Calculated properties

orthorhombic Na-Au-Pb compound NaAuPb (Fmmm)
functional: DFT (PBEsol)
bulk modulus K: 42 GPa

triclinic silver aluminum indium chloride (Ag2AlInCl8) (P-1)
functional: PBE+D3(BJ)
formation enthalpy: -1.08 eV atom⁻¹

tetragonal titanium niobium carbide (TiNbC2) (P4/mmm), (110) surface, film thickness 11.0 Å
functional: WC
electronic DOS in a window of about ±0.2 eV centered on the Fermi energy: 0.345 states/eV per atom

triclinic AlIn5N2As3Sb (P1)
functional: DFT (PBE)
electronic DOS in a window of about ±0.4 eV centered on the Fermi energy: 0.113 states/eV per atom

orthorhombic Nb8C5N (Cmmm)
functional: DFT (LDA)
formation enthalpy: -0.72 eV atom⁻¹

Cr2O3 (R-3c), Sn substituting for Cr, 1 in 16
functional: AM05+U
remark: doubtful: the moment doesn't fit the electron count, so bands are partly filled on this k-mesh
M_tot per cell: 3.637 Bohr magnetons
largest atomic spin magnetic moment: 3.111 Bohr magnetons

monoclinic Ta3Se3S (Cm)
functional: MACE-MPA-0 (machine-learned potential)
polycrystalline shear modulus in the Voigt-Reuss-Hill approximation: 56.92 GPa
Hill-averaged Young's modulus: 145.2 GPa
frequency of the highest optical mode at Γ in the computed cell: 252.5 1/cm

monoclinic Ge4STe3 (Pm), neutral vacant Ge site (VGe) (next to 2 S and 2 Te), 32-atom simulation cell, with respect to the elemental phases
functional: DFT (r2SCAN)
energy of formation: -0.29 eV

trigonal aluminum gallium nitride (Al5GaN6) (P31m)
functional: DFT (PBEsol)
hole effective mass (harmonic mean over directions): 0.679 mₑ
polycrystalline shear modulus in the Voigt-Reuss-Hill approximation: 116.8 GPa
Hill-averaged Young's modulus: 293.0 GPa
elastic tensor component C11: 371.9 GPa
elastic tensor component C12: 134.6 GPa

shandite-type Co3Sn2S2, neutral Sn-on-Co antisite defect (SnCo), 28-atom simulation cell, with respect to the elemental phases
functional: DFT (PBEsol)
energy of formation: 3.55 eV

rhombohedral vanadium iron bromide (VFeBr6) (R3), two-dimensional (2D) nanosheet, layer count 1
functional: DFT (LDA)
remark: not the ground state
computed band gap Eg: 0.00 eV

NaLiSiH6 (F-43m), (110) surface, 10.0 Å film
functional: rSCAN
ionization energy: 5.06 eV

BiSb3Se4Te2, two-dimensional (2D) nanosheet
functional: HSE06@PBE
computed largest eigenvalue gap in the neighborhood of the Fermi level: 1.326 eV
computed occupied-unoccupied gap: 1.326 eV

MoSTe (P-3m1), Se substituting for Te, 1 in 8
functional: PBE+D3(BJ)
energy of substitution: -0.77 eV

hexagonal Ti2PBr(11-20) (P-6m2), film thickness 8.4 Å
functional: DFT (PBE)
electronic DOS in a window of about ±0.2 eV centered on the Fermi energy: 0.866 states/eV per atom

C14 SrMg2 (P63/mmc)
functional: PET-MAD-S 1.6 (machine-learned potential)
mean atomic volume: 32.2 Å³ per atom
lab value: volume 31.40 Å³/atom (diffraction)

W3VS4Se4 (P-6m2)
functional: PBE+D3(BJ)
formation enthalpy: -0.75 eV atom⁻¹

rhombohedral lead tin iodide (PbSnI6) (R3), two-dimensional (2D) nanosheet, layer count 1
functional: rev-vdW-DF2
formation enthalpy: -0.66 eV atom⁻¹

Mg2SnO4 (Pbam), (100) surface, 13.0 Å film
functional: PBE+D3
computed band gap Eg: 1.65 eV

HfZr (P-6m2), (11-20) surface, 6.3 Å film
functional: DFT (PBEsol)
electron work function: 3.18 eV

monoclinic Cu-Zr compound CuZr2(110) (C2/m), film thickness 9.0 Å
functional: DFT (PBEsol)
electron work function: 3.40 eV

AlBNP (P3m1), Ge substituting for Al, 1 in 9
functional: DFT (PBEsol)
a: 3.162 angstrom
cell parameter along the c axis: 5.314 angstrom
average distance from the dopant site to its 3 nearest neighbors: 1.970 angstrom
relative variation of the volume per atom: 0.602 %

monoclinic BiSbSeTe2 (P21/m)
functional: MACE-MPA-0+D3(BJ) (machine-learned potential)
remark: without LO-TO splitting
maximum zone-center phonon frequency (no LO-TO splitting): 174 1/cm

rock-salt cesium chloride (Fm-3m)
functional: PET-OMat-S (machine-learned potential)
mean atomic volume: 44.4 Å³ per atom
lab value: volume 43.24 Å³/atom (diffraction)